First-principles data

Q: What does BLYP give for the (010) facet of NiCuAl₂ in #8 (7.3 Å thick film) (remark: doubtful)?
A: The mean density of states in a window of roughly ±0.2 eV centred on EF is 0.405 states/eV per atom.

Task: estimate the DFT (LDA) result for a Cd dopant on a Tl site in Li₅TlIn in #160 (1-in-4 replacement).
Answer: a 4.559 Å, c-axis lattice parameter 19.72 Å, average distance from the dopant site to its 14 nearest neighbors 2.992 Å and volume change per atom -0.247 %

Task: estimate the rev-vdW-DF2 result for the (100) facet of NbAs in #109 (5.2 Å thick film) (remark: doubtful: it includes the strain energy of another functional's geometry).
Answer: E_surf 2.48 J/m2

Task: estimate the DFT-PBE result for Re2Al in I4/mmm.
Answer: mean density of states in a window of roughly ±0.4 eV centred on EF 0.430 states/eV per atom

Q: What does vdW-DF-cx give for a 2D sheet of rhombohedral WS₂ (5 monolayers)?
A: The cleavage energy Ecl is 0.39 J/m2.

Task: estimate the DFT-PBEsol result for the (100) surface of FeCoPt in Imm2 (6.6 Å film).
Answer: total magnetic moment per atom 1.68 μB/atom

Q: What does DFT-PBE give for a S dopant on a C site in ScTaC₂ in #166 (1-in-14 replacement) (remark: doubtful: it includes the strain energy of another functional's geometry)?
A: The energy of substitution is -0.91 eV.

Q: What does DFT-PBEsol give for ZrHf3O8 in C222 (remark: doubtful: it includes the strain energy of another functional's geometry)?
A: The formation energy from the elements is -3.51 eV atom⁻¹.

Q: What does PW91 give for the (10-10) facet of hexagonal CdTe (11.9 Å thick film)?
A: The calculated band gap Eg is 1.24 eV.
Measurements on CdTe (P63mc) find a band gap of 1.47 eV (film, UV-Vis absorption).

Task: estimate the DFT-HSE06 result for a 2D sheet of InAlS₃ in #8 (2 monolayers).
Answer: calculated minimum direct band gap 2.630 eV

Task: estimate the HSE06@PBE result for Ca₃GeO in #74.
Answer: calculated largest energy gap near the Fermi level 0.768 eV and calculated HOMO-LUMO energy gap ΔEHL 0.768 eV
Experimentally, it has a band gap of 0.8 eV (powder, diffuse reflectance).

Q: What does DFT-PBEsol give for the (11-20) surface of GaBP2 in P3m1 (7.0 Å film)?
A: The electron affinity is 4.29 eV.

Task: estimate the SevenNet-l3i5 (machine-learned potential) result for N substituting for O in Zr4Pd2O in Fd-3m (1 in 4).
Answer: energy of substitution 1.69 eV

Q: What does PBE+D4 give for HgTe in F-43m?
A: The mean atomic volume is 35.7 Å³ per atom.
When it is measured, the volume is 33.85 Å³/atom (diffraction).

Q: What does DFT-r2SCAN give for CsCl-type RuAl?
A: The a is 2.982 Å, the mass per unit volume is 8.019 g/cm^3, the mean nearest-neighbour distance is 2.583 Å and the smallest interatomic separation is 2.583 Å.
As measured, it has a = 2.992 Å (diffraction) and a density of 7.95 g/cm³ (B2).

Task: estimate the PET-MAD-S 1.6 (machine-learned potential) result for Al₂Ga₄P₂As₃Sb in #8.
Answer: mean atomic volume 22.9 Å³ per atom

Task: estimate the DFT-PBEsol result for SnPbGe₂Si₂₀ in #1.
Answer: E_mix (ref. SnGeSi₁₀ and PbGeSi₁₀, both Cm) 0.038 meV atom⁻¹

Q: What does DFT-PBEsol give for the (001) facet of pyrite-type PdSe₂ (6.2 Å thick film)?
A: The mean nearest-neighbour distance is 2.465 Å, the geometric slab thickness excluding atomic radii is 4.635 Å and the smallest interatomic separation is 2.441 Å.

Q: What does DFT-PBEsol give for the (11-20) facet of AlB2-type CrB₂ (5.9 Å thick film)?
A: The calculated band gap Eg is 0.00 eV.
Experiment gives bulk CrB2 (P6/mmm) a band gap of 0 eV (a metal, no gap).

Q: What does DFT-PBEsol give for the (11-20) facet of In₂AlAsSb₂ in #156 (6.6 Å thick film)?
A: The electron affinity is 4.62 eV.

Q: What does PBE+D3 give for the (110) facet of ZnSnSb₂ in #122 (4.4 Å thick film)?
A: The ionization potential is 4.70 eV.

Task: estimate the HSE06@PBE result for the (110) facet of 3C-SiC in #216 (6.2 Å thick hydrogen-passivated film).
Answer: calculated minimum direct band gap 3.448 eV
Measurements on bulk SiC (3C, F-43m) find a smallest direct gap of 5.8 eV (X5v-X1c critical point transition, assigned with band calculation, reflectivity).

Q: What does EAM (force field) give for the (111) surface of W in Im-3m (14.6 Å film)?
A: The E_surf is 2.96 J/m2.
Experimentally, W (Im-3m) has a mean surface energy of 2.9 J/m².

Task: estimate the DFT-PBE result for HfZrTi₂O₈ in #1 (remark: doubtful: it includes the strain energy of another functional's geometry).
Answer: E_mix (ref. HfTiO₄ and ZrTiO₄, both P21) -0.175 meV atom⁻¹

Q: What does DFT-PBEsol give for In3Ga3Al2P8 in C2?
A: The harmonic mean of the directional hole effective masses is 0.207 m_0.

Q: What does rSCAN give for a slab model of the (10-10) surface of Nb₂C (about 8 Å thick, with tungsten in place of the outermost niobium)?
A: The calculated band gap Eg is 0.00 eV.

Q: What does PET-MAD-S 1.6 (machine-learned potential) give for a 2D sheet of Al₅InTe₃Se₃?
A: The formation energy from the elements is -0.61 eV atom⁻¹.

Q: What does PBE+D3(BJ) give for a Ta dopant on a Hf site in HfNbS₄ in #164 (1-in-4 replacement)?
A: The energy of substitution is 1.51 eV.

Task: estimate the DFT-PBE result for the (110) surface of Si in Ia-3 (11.8 Å film, hydrogen-capped).
Answer: excess energy per unit surface area vs. the bulk and free H₂ molecules 0.097 J/m2

Q: What does DFT-PBEsol give for the (010) facet of TiSi in #65 (10.5 Å thick film)?
A: The mean density of states in a window of roughly ±0.2 eV centred on EF is 0.708 states/eV per atom.

Q: What does DFT-r2SCAN give for AgGaTe₂ in #122?
A: The formation energy from the elements is -0.34 eV atom⁻¹.
Experimentally, AgGaTe2 (I-42d) has a formation enthalpy of -140.2 kJ/mol, or -0.3633 eV/atom.

Task: estimate the DFT (LDA) result for the (100) facet of CaAg in #63 (8.1 Å thick film).
Answer: mean density of states in a window of roughly ±0.2 eV centred on EF 0.530 states/eV per atom